Relaxed structures from a DFT study of Fe on Li's site in LiNbO3 (R3c)

They can include metastable forms and reference structures, such as a clean host or a free molecule. Learned potentials proposed many of the starting structures, and made any amorphous part.

A periodic cell (FeLi15Nb16O48, charge -2, net moment 1 μB), relaxed in HSE06 with forces of up to 0.15 eV/Å left:
80
Lattice="-5.1376 -8.8986 0 -10.2753 0 0 -5.1376 -2.9662 -9.2559" pbc="T T T"
Li -15.382 -11.846 -9.255
Li -17.964 -7.42 -9.254
Fe -5.165 -2.925 -9.114
Nb -12.805 -10.376 -8.672
Nb -17.98 -10.423 -8.604
Nb -10.254 -5.969 -8.596
Nb -15.404 -5.956 -8.544
O -14.427 -7.275 -7.669
O -11.928 -6.154 -7.659
O -6.763 -6.129 -7.667
O -14.724 -4.448 -7.651
O -11.884 -2.809 -7.661
O -14.535 -10.62 -7.631
O -9.423 -10.552 -7.578
O -12.221 -8.878 -7.631
O -17.375 -8.794 -7.613
O -9.287 -7.241 -7.645
O -9.689 -4.43 -7.619
O -6.663 -2.908 -7.632
Li -15.425 -8.935 -7.019
Li -10.291 -8.892 -6.939
Li -12.797 -4.459 -6.937
Li -7.725 -4.478 -6.946
Nb -7.677 -7.475 -6.258
Nb -12.805 -7.423 -6.293
Nb -10.205 -2.917 -6.323
Nb -5.164 -2.912 -6.227
O -13.477 -5.895 -5.35
O -8.327 -5.88 -5.373
O -16.059 -10.325 -5.333
O -10.957 -10.332 -5.283
O -13.846 -8.685 -5.312
O -8.712 -8.72 -5.307
O -16.343 -7.602 -5.322
O -11.193 -7.631 -5.347
O -6.124 -4.28 -5.301
O -11.302 -4.224 -5.321
O -13.791 -3.165 -5.331
O -8.631 -3.173 -5.343
Li -12.857 -10.373 -4.65
Li -15.384 -5.923 -4.661
Li -10.254 -5.894 -4.682
Li -12.832 -1.499 -4.67
Nb -15.396 -8.926 -3.98
Nb -12.798 -4.468 -4.013
Nb -7.699 -4.48 -3.963
Nb -10.284 -8.885 -3.912
O -9.344 -4.656 -3.054
O -9.269 -1.329 -3.051
O -11.914 -9.09 -3.009
O -6.771 -9.106 -3.029
O -14.794 -7.38 -3.019
O -9.632 -7.37 -3.021
O -11.839 -5.775 -3.046
O -6.72 -5.761 -3.032
O -4.21 -4.651 -3.047
O -12.251 -2.94 -2.989
O -7.082 -2.931 -3.03
O -4.154 -1.303 -3.025
Li -10.282 -2.989 -2.357
Li -5.129 -2.979 -2.364
Li -12.849 -7.408 -2.347
Li -7.679 -7.415 -2.341
Nb -5.059 -5.894 -1.702
Nb -2.545 -1.479 -1.678
Nb -10.283 -5.922 -1.621
Nb -7.707 -1.529 -1.643
O -13.56 -8.886 -0.755
O -6.104 -7.199 -0.755
O -8.342 -8.828 -0.729
O -11.236 -7.231 -0.702
O -13.735 -6.139 -0.738
O -8.665 -6.092 -0.711
O -10.932 -4.389 -0.732
O -5.759 -4.396 -0.73
O -8.716 -2.822 -0.732
O -3.587 -2.725 -0.672
O -11.194 -1.69 -0.73
O -6.106 -1.674 -0.715
Li -7.683 -4.459 -0.025

A periodic cell (FeLi15Nb16O48, charge +5, net moment 4 μB), relaxed in HSE06 with forces of up to 0.14 eV/Å left:
80
Lattice="-5.1376 -8.8986 0 -10.2753 0 0 -5.1376 -2.9662 -9.2559" pbc="T T T"
Fe -5.134 -2.955 -9.019
Nb -17.837 -10.376 -8.593
Nb -12.927 -10.268 -8.583
Nb -15.467 -6.035 -8.61
Nb -10.298 -6.019 -8.581
O -9.421 -10.7 -7.792
O -14.825 -4.276 -7.796
O -6.577 -2.808 -7.788
O -12.223 -8.844 -7.664
O -9.259 -7.248 -7.665
O -11.89 -6.153 -7.657
O -6.77 -6.18 -7.676
O -9.595 -4.421 -7.696
O -11.81 -2.815 -7.685
O -14.446 -10.58 -7.602
O -17.366 -8.922 -7.616
O -14.403 -7.156 -7.644
Li -10.31 -8.889 -6.991
Li -7.635 -4.512 -7.049
Li -12.844 -4.444 -7.024
Li -15.346 -8.812 -6.904
Nb -10.161 -3.175 -6.351
Nb -12.843 -7.372 -6.186
Nb -7.748 -7.45 -6.199
Nb -5.142 -2.955 -6.103
O -13.884 -8.687 -5.372
O -16.359 -7.723 -5.366
O -8.618 -3.222 -5.356
O -16.111 -10.408 -5.299
O -10.959 -10.342 -5.316
O -8.762 -8.735 -5.344
O -11.215 -7.623 -5.298
O -8.312 -5.911 -5.307
O -13.456 -5.843 -5.339
O -11.254 -4.257 -5.32
O -6.11 -4.312 -5.317
O -13.768 -3.138 -5.31
Li -12.934 -10.368 -4.71
Li -15.369 -5.971 -4.725
Li -10.266 -5.946 -4.654
Li -7.756 -10.316 -4.622
Nb -10.352 -8.861 -3.904
Nb -15.405 -8.839 -3.882
Nb -7.679 -4.522 -3.902
Nb -12.796 -4.39 -3.902
O -9.284 -1.322 -3.1
O -11.943 -9.081 -2.979
O -6.774 -9.095 -3.038
O -9.675 -7.365 -2.999
O -14.742 -7.33 -3.032
O -6.71 -5.786 -2.961
O -11.821 -5.721 -3.006
O -9.327 -4.701 -3.008
O -4.176 -4.658 -2.975
O -12.171 -2.898 -3
O -7.092 -2.936 -3.006
O -4.132 -1.271 -2.995
Li -10.231 -2.967 -2.468
Li -12.827 -7.364 -2.445
Li -7.739 -7.442 -2.44
Li -5.127 -2.937 -2.348
Nb -10.275 -5.916 -1.668
Nb -5.017 -5.883 -1.66
Nb -7.72 -1.595 -1.678
Nb -2.664 -1.403 -1.654
O -8.754 -2.805 -0.761
O -8.349 -8.813 -0.728
O -11.314 -7.258 -0.74
O -13.756 -6.143 -0.707
O -8.623 -6.15 -0.709
O -10.919 -4.369 -0.735
O -5.757 -4.439 -0.698
O -3.549 -2.742 -0.723
O -6.143 -1.709 -0.713
O -13.797 -8.913 -0.634
O -5.935 -7.462 -0.616
O -11.113 -1.389 -0.612
Li -5.139 -0.06 -0.105
Li -7.688 -4.401 -0.021
Li -2.606 -4.407 -0.033

A periodic cell (FeLi15Nb16O48, charge +3, net moment 2 μB), relaxed in HSE06 with forces of up to 0.29 eV/Å left:
80
Lattice="-5.1376 -8.8986 0 -10.2753 0 0 -5.1376 -2.9662 -9.2559" pbc="T T T"
Fe -5.131 -2.937 -9
Nb -17.855 -10.37 -8.603
Nb -12.905 -10.298 -8.589
Nb -15.472 -6.027 -8.613
Nb -10.272 -5.926 -8.532
O -9.417 -10.682 -7.796
O -14.823 -4.265 -7.823
O -6.597 -2.82 -7.783
O -12.217 -8.854 -7.675
O -14.434 -7.177 -7.651
O -9.262 -7.235 -7.669
O -11.912 -6.158 -7.672
O -6.779 -6.15 -7.676
O -9.648 -4.402 -7.666
O -11.83 -2.793 -7.671
O -14.433 -10.602 -7.649
O -17.374 -8.897 -7.649
Li -10.283 -8.878 -7.004
Li -7.719 -4.465 -7.007
Li -12.825 -4.448 -7.013
Li -15.411 -8.89 -6.86
Nb -12.833 -7.383 -6.205
Nb -7.74 -7.417 -6.203
Nb -10.256 -2.988 -6.2
Nb -5.144 -2.961 -6.118
O -16.024 -10.35 -5.367
O -13.859 -8.699 -5.373
O -8.747 -8.734 -5.356
O -16.368 -7.648 -5.363
O -13.471 -5.857 -5.352
O -10.951 -10.345 -5.329
O -11.219 -7.621 -5.314
O -8.339 -5.897 -5.317
O -11.273 -4.279 -5.315
O -6.111 -4.31 -5.323
O -8.62 -3.204 -5.342
O -13.768 -3.142 -5.33
Li -12.905 -10.371 -4.659
Li -17.951 -10.327 -4.668
Li -15.383 -5.992 -4.678
Li -10.27 -5.935 -4.689
Nb -15.411 -8.897 -3.923
Nb -10.305 -8.893 -3.9
Nb -7.688 -4.48 -3.896
Nb -12.807 -4.421 -3.909
O -6.784 -9.123 -3.072
O -14.777 -7.364 -3.068
O -9.262 -1.316 -3.068
O -11.922 -9.101 -2.993
O -9.66 -7.366 -3.01
O -6.72 -5.783 -2.972
O -11.832 -5.744 -3.007
O -9.337 -4.683 -3.007
O -4.186 -4.678 -2.999
O -12.194 -2.927 -2.994
O -7.087 -2.94 -3.006
O -4.139 -1.284 -3.005
Li -7.725 -7.463 -2.437
Li -12.863 -7.393 -2.435
Li -10.234 -2.951 -2.428
Li -5.134 -2.95 -2.31
Nb -10.262 -5.928 -1.663
Nb -5.055 -5.903 -1.651
Nb -7.737 -1.529 -1.628
Nb -2.59 -1.431 -1.621
O -8.341 -8.816 -0.756
O -8.735 -2.813 -0.752
O -13.711 -8.913 -0.653
O -11.286 -7.261 -0.736
O -13.746 -6.156 -0.74
O -8.614 -6.148 -0.727
O -5.741 -4.461 -0.711
O -10.919 -4.387 -0.732
O -3.557 -2.744 -0.721
O -6.124 -1.706 -0.712
O -11.149 -1.47 -0.659
O -5.929 -7.464 -0.628
Li -7.661 -4.399 -0.027
Li -2.632 -4.428 -0.02
Li -5.117 -0.063 -0.034

A periodic cell (FeLi15Nb16O48, charge -1, net moment 4 μB), relaxed in HSE06 with forces of up to 0.17 eV/Å left:
80
Lattice="-5.1376 -8.8986 0 -10.2753 0 0 -5.1376 -2.9662 -9.2559" pbc="T T T"
Fe -10.325 -11.773 -9.145
Nb -17.937 -10.412 -8.596
Nb -12.822 -10.333 -8.59
Nb -15.394 -6.011 -8.613
Nb -10.273 -5.926 -8.538
O -14.538 -10.659 -7.65
O -12.164 -8.86 -7.653
O -14.404 -7.274 -7.667
O -9.281 -7.242 -7.665
O -11.918 -6.157 -7.681
O -14.8 -4.398 -7.681
O -11.86 -2.815 -7.663
O -9.356 -10.57 -7.647
O -17.383 -8.872 -7.618
O -6.766 -6.146 -7.647
O -9.635 -4.439 -7.645
O -6.707 -2.851 -7.56
Li -15.412 -8.943 -6.997
Li -12.854 -4.457 -6.97
Li -10.243 -8.886 -6.935
Li -7.703 -4.475 -6.941
Nb -7.656 -7.408 -6.283
Nb -10.245 -2.915 -6.253
Nb -12.84 -7.427 -6.231
Nb -5.17 -2.975 -6.25
O -13.836 -8.741 -5.353
O -13.485 -5.909 -5.373
O -11.293 -4.277 -5.375
O -16.062 -10.33 -5.341
O -10.92 -10.34 -5.309
O -8.723 -8.663 -5.3
O -16.331 -7.626 -5.344
O -11.211 -7.62 -5.341
O -8.342 -5.875 -5.343
O -6.124 -4.278 -5.268
O -13.778 -3.179 -5.341
O -8.652 -3.173 -5.322
Li -7.718 -10.351 -4.677
Li -15.389 -5.926 -4.659
Li -10.265 -5.926 -4.676
Li -7.7 -1.497 -4.645
Nb -10.251 -8.921 -3.964
Nb -7.699 -4.5 -3.964
Nb -12.807 -4.415 -3.972
Nb -15.411 -8.896 -3.921
O -11.865 -5.749 -3.058
O -4.2 -4.671 -3.063
O -11.913 -9.109 -3.013
O -6.774 -9.111 -3.043
O -14.758 -7.381 -3.047
O -9.683 -7.392 -2.973
O -6.71 -5.783 -3.029
O -9.356 -4.661 -3.023
O -12.197 -2.929 -3.03
O -7.109 -2.945 -2.994
O -9.282 -1.31 -3.043
O -4.126 -1.326 -3.036
Li -12.821 -7.408 -2.356
Li -5.146 -2.974 -2.377
Li -7.71 -7.429 -2.347
Li -10.238 -2.979 -2.348
Nb -10.24 -5.922 -1.675
Nb -5.096 -5.877 -1.66
Nb -7.653 -1.495 -1.668
Nb -2.594 -1.487 -1.617
O -6.122 -7.251 -0.785
O -13.491 -8.859 -0.714
O -8.342 -8.857 -0.739
O -11.312 -7.185 -0.675
O -13.786 -6.129 -0.723
O -8.675 -6.103 -0.696
O -10.927 -4.369 -0.713
O -5.77 -4.409 -0.742
O -3.569 -2.802 -0.725
O -8.725 -2.75 -0.701
O -11.226 -1.657 -0.721
O -6.057 -1.695 -0.719
Li -10.262 -8.854 -0.008
Li -12.83 -4.463 -0.014
Li -7.694 -4.423 -0.028

A periodic cell (FeLi15Nb16O48, net moment 3 μB), relaxed in HSE06 with forces of up to 0.12 eV/Å left:
80
Lattice="-5.1376 -8.8986 0 -10.2753 0 0 -5.1376 -2.9662 -9.2559" pbc="T T T"
Fe -15.385 -3.001 -9.165
Nb -17.889 -10.375 -8.585
Nb -12.892 -10.326 -8.556
Nb -15.407 -6.035 -8.608
Nb -10.271 -5.926 -8.54
O -14.487 -10.581 -7.66
O -9.337 -10.59 -7.679
O -12.199 -8.862 -7.658
O -14.405 -7.274 -7.66
O -9.28 -7.239 -7.667
O -11.913 -6.153 -7.67
O -9.636 -4.409 -7.66
O -11.829 -2.808 -7.656
O -6.705 -2.787 -7.715
O -17.358 -8.869 -7.613
O -6.779 -6.147 -7.648
O -14.817 -4.425 -7.637
Li -10.246 -8.9 -6.978
Li -12.853 -4.466 -6.986
Li -7.694 -4.448 -6.985
Li -15.417 -8.906 -6.907
Nb -7.672 -7.392 -6.267
Nb -12.848 -7.409 -6.222
Nb -10.284 -2.972 -6.218
Nb -5.096 -2.968 -6.246
O -16.049 -10.344 -5.353
O -10.913 -10.344 -5.351
O -13.846 -8.728 -5.35
O -13.484 -5.889 -5.357
O -8.647 -3.165 -5.352
O -8.725 -8.668 -5.313
O -16.339 -7.624 -5.341
O -11.22 -7.618 -5.34
O -8.345 -5.875 -5.339
O -11.275 -4.29 -5.342
O -6.138 -4.23 -5.318
O -13.764 -3.166 -5.338
Li -12.845 -10.388 -4.663
Li -7.696 -10.333 -4.67
Li -15.4 -5.922 -4.657
Li -10.265 -5.942 -4.676
Nb -10.265 -8.925 -3.969
Nb -7.694 -4.487 -3.965
Nb -15.41 -8.889 -3.91
Nb -12.833 -4.436 -3.913
O -11.916 -9.113 -3.021
O -6.782 -9.113 -3.049
O -14.767 -7.375 -3.034
O -9.686 -7.402 -2.986
O -11.852 -5.76 -3.031
O -6.705 -5.769 -3.037
O -9.349 -4.666 -3.02
O -4.206 -4.663 -3.045
O -12.199 -2.937 -3.025
O -7.112 -2.942 -2.99
O -9.287 -1.308 -3.038
O -4.135 -1.329 -3.047
Li -7.708 -7.433 -2.369
Li -10.246 -2.965 -2.351
Li -12.826 -7.415 -2.348
Li -5.154 -2.981 -2.348
Nb -10.229 -5.922 -1.689
Nb -7.653 -1.505 -1.671
Nb -5.126 -5.909 -1.615
Nb -2.615 -1.474 -1.623
O -13.502 -8.863 -0.699
O -8.359 -8.854 -0.736
O -6.123 -7.261 -0.739
O -11.306 -7.195 -0.678
O -13.792 -6.129 -0.717
O -8.62 -6.146 -0.718
O -10.912 -4.398 -0.702
O -5.778 -4.408 -0.728
O -3.578 -2.797 -0.727
O -8.729 -2.739 -0.693
O -11.241 -1.672 -0.729
O -6.063 -1.695 -0.716
Li -10.275 -8.896 -0.027
Li -12.847 -4.441 -0.027
Li -7.686 -4.404 -0.036

A periodic cell (FeLi15Nb16O48, charge +6, net moment 5 μB), relaxed in HSE06:
80
Lattice="-5.1376 -8.8986 0 -10.2753 0 0 -5.1376 -2.9662 -9.2559" pbc="T T T"
Fe -5.131 -2.98 -9.021
Nb -17.842 -10.338 -8.577
Nb -12.899 -10.286 -8.615
Nb -15.469 -6.059 -8.591
Nb -10.332 -5.874 -8.584
O -9.398 -10.712 -7.79
O -14.822 -4.3 -7.792
O -6.559 -2.829 -7.794
O -14.414 -10.649 -7.667
O -12.246 -8.86 -7.663
O -9.3 -7.281 -7.7
O -11.924 -6.174 -7.683
O -6.806 -6.178 -7.71
O -9.657 -4.44 -7.657
O -11.816 -2.813 -7.66
O -17.325 -8.919 -7.569
O -14.451 -7.203 -7.622
Li -7.694 -4.46 -7.117
Li -15.317 -8.975 -6.951
Li -10.365 -8.944 -7.021
Li -12.848 -4.463 -7.009
Nb -7.947 -7.409 -6.345
Nb -10.344 -2.966 -6.257
Nb -12.838 -7.361 -6.213
Nb -5.12 -2.98 -6.101
O -16.006 -10.332 -5.38
O -8.76 -8.733 -5.366
O -13.945 -8.644 -5.372
O -13.429 -5.828 -5.361
O -8.598 -3.181 -5.37
O -10.948 -10.356 -5.338
O -11.237 -7.654 -5.31
O -16.38 -7.516 -5.287
O -8.322 -5.923 -5.32
O -11.249 -4.267 -5.302
O -6.094 -4.328 -5.281
O -13.751 -3.14 -5.306
Li -17.95 -10.301 -4.687
Li -12.886 -10.295 -4.741
Li -10.292 -5.964 -4.654
Li -15.265 -5.911 -4.702
Nb -7.803 -4.317 -4.059
Nb -15.381 -8.933 -3.888
Nb -10.344 -8.889 -3.906
Nb -12.769 -4.4 -3.9
O -6.791 -9.104 -3.116
O -11.942 -9.112 -2.993
O -14.817 -7.352 -3.037
O -9.692 -7.375 -3.011
O -11.802 -5.733 -3.002
O -9.299 -4.696 -3.028
O -4.171 -4.704 -3
O -7.091 -2.95 -2.995
O -12.16 -2.918 -2.974
O -9.259 -1.346 -3.039
O -4.134 -1.294 -3.007
O -6.776 -5.838 -2.906
Li -12.826 -7.392 -2.47
Li -7.782 -7.502 -2.434
Li -10.242 -2.988 -2.388
Li -5.125 -2.985 -2.373
Nb -10.262 -5.944 -1.662
Nb -2.665 -1.428 -1.683
Nb -4.97 -5.893 -1.631
Nb -7.734 -1.575 -1.634
O -8.32 -8.819 -0.77
O -8.584 -6.162 -0.752
O -10.891 -4.369 -0.755
O -11.289 -7.26 -0.711
O -13.693 -6.138 -0.684
O -5.773 -4.493 -0.742
O -8.724 -2.813 -0.732
O -3.56 -2.742 -0.728
O -6.11 -1.705 -0.7
O -13.756 -8.926 -0.629
O -5.9 -7.49 -0.6
O -11.098 -1.397 -0.632
Li -2.593 -4.375 -0.119
Li -5.091 -0.03 -0.069
Li -7.663 -4.431 -0.042

A periodic cell (FeLi15Nb16O48, charge -3, net moment 4 μB), relaxed in HSE06 with forces of up to 0.14 eV/Å left:
80
Lattice="-5.1376 -8.8986 0 -10.2753 0 0 -5.1376 -2.9662 -9.2559" pbc="T T T"
Fe -15.362 -2.993 -9.212
Nb -12.874 -10.388 -8.658
Nb -17.897 -10.389 -8.609
Nb -15.397 -6.03 -8.635
Nb -10.241 -5.985 -8.631
O -14.5 -10.593 -7.651
O -9.279 -7.266 -7.66
O -11.933 -6.154 -7.662
O -6.789 -6.143 -7.653
O -6.674 -2.81 -7.726
O -9.349 -10.567 -7.64
O -17.371 -8.878 -7.58
O -12.263 -8.889 -7.589
O -14.436 -7.281 -7.649
O -14.829 -4.428 -7.603
O -9.7 -4.436 -7.584
O -11.869 -2.816 -7.648
Li -10.275 -8.915 -6.974
Li -12.847 -4.489 -6.98
Li -7.708 -4.468 -6.99
Li -15.404 -8.938 -6.934
Nb -12.781 -7.408 -6.317
Nb -7.659 -7.396 -6.296
Nb -10.216 -2.974 -6.306
Nb -5.083 -2.955 -6.281
O -13.484 -5.858 -5.358
O -16.053 -10.313 -5.35
O -10.934 -10.318 -5.347
O -8.714 -8.655 -5.275
O -13.852 -8.645 -5.269
O -16.347 -7.586 -5.33
O -11.195 -7.599 -5.338
O -8.36 -5.861 -5.344
O -11.278 -4.208 -5.259
O -6.141 -4.202 -5.274
O -13.77 -3.141 -5.335
O -8.62 -3.148 -5.348
Li -17.938 -10.358 -4.688
Li -12.819 -10.36 -4.656
Li -15.367 -5.919 -4.676
Li -10.248 -5.913 -4.668
Nb -15.385 -8.95 -4.004
Nb -10.261 -8.941 -4.007
Nb -12.812 -4.501 -4.006
Nb -7.678 -4.505 -4.002
O -11.933 -9.113 -3.023
O -6.799 -9.116 -3.036
O -14.83 -7.4 -2.956
O -9.693 -7.404 -2.956
O -11.864 -5.794 -3.021
O -6.734 -5.781 -3.023
O -9.369 -4.661 -3.021
O -4.23 -4.665 -3.04
O -12.274 -2.96 -2.962
O -9.294 -1.332 -3.024
O -4.172 -1.338 -3.033
O -7.127 -2.957 -2.948
Li -7.691 -7.457 -2.359
Li -12.851 -7.457 -2.346
Li -10.283 -2.992 -2.349
Li -5.145 -3.015 -2.349
Nb -10.225 -5.927 -1.727
Nb -5.062 -5.918 -1.704
Nb -7.637 -1.51 -1.705
Nb -2.553 -1.473 -1.724
O -13.533 -8.833 -0.702
O -8.357 -8.828 -0.725
O -6.134 -7.189 -0.66
O -13.769 -6.116 -0.704
O -8.627 -6.115 -0.713
O -10.927 -4.395 -0.712
O -5.779 -4.384 -0.726
O -11.219 -1.685 -0.733
O -6.072 -1.657 -0.706
O -11.286 -7.181 -0.639
O -8.725 -2.726 -0.648
O -3.588 -2.715 -0.646
Li -10.239 -8.904 -0.031
Li -12.826 -4.417 -0.028
Li -7.653 -4.424 -0.036

A periodic cell (FeLi15Nb16O48, charge +7), relaxed in DD-RSH-CAM with forces of up to 0.16 eV/Å left:
80
Lattice="-5.1376 -8.8986 0 -10.2753 0 0 -5.1376 -2.9662 -9.2559" pbc="T T T"
Fe -10.218 -11.702 -9.068
Nb -13.037 -10.192 -8.709
Nb -10.361 -5.94 -8.631
Nb -15.419 -6.019 -8.544
Nb -17.803 -10.269 -8.445
O -9.298 -10.636 -7.704
O -9.268 -7.265 -7.687
O -11.893 -6.208 -7.663
O -6.765 -6.156 -7.702
O -14.936 -4.269 -7.746
O -11.814 -2.796 -7.697
O -14.492 -10.619 -7.643
O -12.299 -8.914 -7.623
O -14.398 -7.2 -7.634
O -9.625 -4.475 -7.648
O -6.702 -2.767 -7.597
O -17.197 -8.864 -7.441
Li -10.386 -8.989 -7.044
Li -15.237 -8.9 -7.039
Li -12.786 -4.438 -6.994
Li -7.641 -4.535 -6.942
Nb -7.921 -7.429 -6.367
Nb -10.138 -3.166 -6.346
Nb -12.883 -7.372 -6.199
Nb -5.068 -3.003 -6.077
O -10.923 -10.368 -5.374
O -14.017 -8.653 -5.373
O -8.61 -3.239 -5.357
O -16.094 -10.413 -5.287
O -8.759 -8.668 -5.337
O -11.268 -7.661 -5.293
O -13.434 -5.862 -5.341
O -8.285 -5.906 -5.344
O -6.071 -4.298 -5.267
O -11.255 -4.224 -5.314
O -13.715 -3.159 -5.262
O -16.371 -7.546 -5.192
Li -12.913 -10.414 -4.92
Li -7.735 -10.256 -4.729
Li -15.321 -5.872 -4.617
Li -10.304 -5.917 -4.65
Nb -10.389 -8.82 -3.943
Nb -7.676 -4.627 -3.936
Nb -12.797 -4.37 -3.907
Nb -15.329 -8.893 -3.804
O -4.183 -1.309 -3.065
O -11.948 -9.119 -2.973
O -6.747 -9.136 -3.046
O -9.709 -7.406 -2.988
O -6.664 -5.821 -2.992
O -11.784 -5.72 -3.019
O -4.134 -4.755 -2.987
O -9.292 -4.731 -3.033
O -7.026 -3.024 -2.993
O -12.198 -2.92 -2.951
O -9.26 -1.385 -3.036
O -14.703 -7.458 -2.86
Li -7.704 -7.455 -2.477
Li -10.234 -3.059 -2.535
Li -12.776 -7.341 -2.441
Li -5.088 -3.082 -2.426
Nb -7.617 -1.718 -1.81
Nb -2.815 -1.413 -1.782
Nb -10.363 -5.878 -1.678
Nb -5.04 -5.913 -1.584
O -10.864 -4.322 -0.754
O -3.591 -2.732 -0.752
O -8.324 -8.837 -0.729
O -11.322 -7.166 -0.684
O -8.662 -6.082 -0.713
O -5.731 -4.424 -0.709
O -8.766 -2.664 -0.703
O -6.114 -1.73 -0.683
O -13.581 -8.898 -0.65
O -6.074 -7.302 -0.597
O -13.774 -6.184 -0.623
O -11.224 -1.448 -0.629
Li -2.583 -4.293 -0.212
Li -10.356 -8.902 -0.13
Li -7.703 -4.384 -0.029

A periodic cell (FeLi15Nb16O48, charge +6, net moment 3 μB), relaxed in DD-RSH-CAM with forces of up to 0.15 eV/Å left:
80
Lattice="-5.1376 -8.8986 0 -10.2753 0 0 -5.1376 -2.9662 -9.2559" pbc="T T T"
Nb -12.985 -10.181 -8.712
Nb -15.508 -6.183 -8.713
Nb -17.838 -10.36 -8.558
Nb -10.321 -5.865 -8.584
O -9.349 -10.853 -7.764
O -14.444 -10.634 -7.701
O -9.285 -7.263 -7.695
O -14.428 -7.205 -7.674
O -11.9 -6.194 -7.682
O -6.772 -6.201 -7.696
O -17.349 -8.926 -7.574
O -12.263 -8.885 -7.643
O -14.782 -4.424 -7.569
O -9.674 -4.437 -7.643
O -11.804 -2.808 -7.641
O -6.747 -2.847 -7.631
Li -7.742 -4.518 -7.127
Li -10.391 -8.915 -7.032
Li -15.297 -8.99 -6.931
Li -12.742 -4.522 -6.927
Nb -7.925 -7.392 -6.364
Nb -10.331 -2.941 -6.257
Nb -12.834 -7.358 -6.22
Nb -5.038 -2.94 -6.076
O -15.979 -10.309 -5.385
O -10.913 -10.318 -5.357
O -13.953 -8.614 -5.366
O -8.288 -5.89 -5.366
O -13.407 -5.815 -5.371
O -8.604 -3.159 -5.365
O -8.732 -8.686 -5.349
O -11.253 -7.65 -5.318
O -16.371 -7.506 -5.273
O -6.042 -4.267 -5.266
O -11.258 -4.218 -5.3
O -13.728 -3.102 -5.213
Li -12.871 -10.257 -4.751
Li -15.241 -5.894 -4.727
Li -10.291 -5.937 -4.736
Li -7.637 -10.242 -4.647
Nb -7.797 -4.298 -4.08
Nb -15.36 -8.927 -3.885
Nb -10.31 -8.929 -3.925
Nb -12.79 -4.391 -3.878
O -6.751 -9.155 -3.086
O -9.283 -4.703 -3.062
O -11.902 -9.145 -3.026
O -14.843 -7.368 -2.992
O -9.666 -7.382 -3.011
O -11.802 -5.762 -3.018
O -4.149 -4.728 -2.995
O -7.089 -2.96 -2.998
O -9.233 -1.318 -3.041
O -4.112 -1.262 -3.007
O -6.785 -5.827 -2.941
O -12.173 -2.952 -2.926
Li -12.87 -7.465 -2.465
Li -7.735 -7.542 -2.501
Li -10.222 -2.978 -2.456
Li -5.13 -3.002 -2.351
Nb -10.311 -6.024 -1.763
Nb -5.019 -5.893 -1.59
Nb -7.688 -1.56 -1.641
Nb -2.611 -1.449 -1.622
O -8.3 -8.813 -0.766
O -10.928 -4.428 -0.775
O -5.752 -4.44 -0.75
O -13.562 -8.899 -0.728
O -11.28 -7.244 -0.698
O -8.642 -6.085 -0.748
O -8.751 -2.754 -0.723
O -3.565 -2.733 -0.71
O -6.086 -1.721 -0.699
O -6.043 -7.316 -0.627
O -13.762 -6.173 -0.634
O -11.177 -1.513 -0.575
Li -2.659 -4.405 -0.129
Li -7.665 -4.346 -0.053
Fe -15.345 -8.835 -0.028
Li -5.073 -0.036 -0.047

A periodic cell (FeLi15Nb16O48, charge +5, net moment 2 μB), relaxed in DD-RSH-CAM with forces of up to 0.14 eV/Å left:
80
Lattice="-5.1376 -8.8986 0 -10.2753 0 0 -5.1376 -2.9662 -9.2559" pbc="T T T"
Nb -17.665 -10.305 -8.671
Nb -12.985 -10.187 -8.708
Nb -15.497 -6.019 -8.579
Nb -10.337 -5.871 -8.576
O -9.308 -10.781 -7.776
O -14.93 -4.233 -7.76
O -14.44 -10.647 -7.69
O -12.289 -8.859 -7.65
O -9.303 -7.257 -7.671
O -11.916 -6.174 -7.672
O -6.804 -6.153 -7.677
O -11.837 -2.767 -7.66
O -17.301 -8.86 -7.613
O -14.447 -7.146 -7.624
O -9.696 -4.433 -7.637
O -6.77 -2.819 -7.559
Li -12.782 -4.434 -6.986
Li -15.31 -9.028 -6.901
Li -7.802 -4.496 -6.946
Li -10.513 -8.774 -6.834
Nb -7.928 -7.413 -6.367
Nb -12.881 -7.359 -6.205
Nb -10.245 -2.981 -6.185
Nb -5.126 -3.053 -6.086
O -10.892 -10.37 -5.406
O -15.98 -10.328 -5.367
O -8.745 -8.714 -5.37
O -13.958 -8.642 -5.371
O -11.255 -7.67 -5.345
O -16.377 -7.523 -5.265
O -13.453 -5.853 -5.329
O -8.306 -5.934 -5.334
O -11.275 -4.254 -5.298
O -13.758 -3.185 -5.284
O -8.616 -3.235 -5.345
O -6.095 -4.335 -5.227
Li -10.291 -5.943 -4.767
Li -12.85 -10.402 -4.72
Li -17.925 -10.287 -4.704
Li -15.316 -5.95 -4.554
Nb -15.363 -8.95 -3.879
Nb -10.297 -8.89 -3.905
Nb -7.655 -4.506 -3.895
Nb -12.815 -4.398 -3.901
O -11.907 -9.159 -3.053
O -6.766 -9.131 -3.1
O -14.799 -7.424 -2.974
O -9.677 -7.373 -3.035
O -11.831 -5.753 -2.982
O -6.713 -5.784 -2.963
O -9.34 -4.683 -3.025
O -4.156 -4.739 -2.977
O -7.084 -2.975 -2.993
O -12.212 -2.94 -2.975
O -9.251 -1.339 -3.004
O -4.125 -1.279 -3.021
Li -12.872 -7.457 -2.473
Li -7.708 -7.482 -2.54
Li -10.271 -2.919 -2.394
Li -5.103 -2.992 -2.324
Nb -10.289 -5.837 -1.776
Nb -5.071 -5.912 -1.59
Nb -7.679 -1.568 -1.646
Nb -2.637 -1.445 -1.645
O -13.497 -8.871 -0.735
O -8.299 -8.819 -0.75
O -11.187 -7.241 -0.725
O -8.641 -6.083 -0.731
O -10.892 -4.364 -0.733
O -5.739 -4.448 -0.709
O -8.718 -2.729 -0.687
O -3.575 -2.733 -0.713
O -6.067 -1.726 -0.706
O -11.183 -1.55 -0.712
O -6.03 -7.356 -0.589
O -13.772 -6.18 -0.641
Li -2.641 -4.394 -0.146
Fe -10.157 -0.037 -0.07
Li -7.686 -4.347 -0.011
Li -5.031 -0.057 -0.008
